Calculated properties

When alpha-Ta ((111) biaxial strain, ε = +1%) is calculated with LAK, the average volume per atom is 19 Å³ per atom. When unstrained Ta (Im-3m) is measured, the volume is 18.01 Å³/atom (diffraction).
When SbTeSe4 (C2/m) (C2/m order) is calculated with rev-vdW-DF2, the average volume per atom is 27 Å³ per atom.
When C2H6Br2SSe (P2_1/c) is calculated with r2SCAN+D3(BJ), the average volume per atom is 15 Å³ per atom. Measurements on it find a volume of 14.88 Å³/atom (100 K, diffraction).
When Cu2NF (I4_1/amd) is calculated with GGA-PBEsol, the average volume per atom is 10 Å³ per atom.
When CCl3F3Ge (C2/m) is calculated with rVV10, the average volume per atom is 21 Å³ per atom.
We ran PET-OMat-S (machine-learned potential) on Mn5CoZn4 (P4/mmm) (remark: doubtful: it relaxed to a cell whose proportions differ from the given one's by over 8%) and found that its average volume per atom is 13 Å³ per atom.
We ran GGA-PBEsol on the niobium tantalum nitride Nb2TaN3 (I4/mmm) and found that its average volume per atom is 11 Å³ per atom.
We ran HSE06 hybrid DFT on the niobium tin arsenide Nb6Sn2As (P-62m) and found that its average volume per atom is 18 Å³ per atom.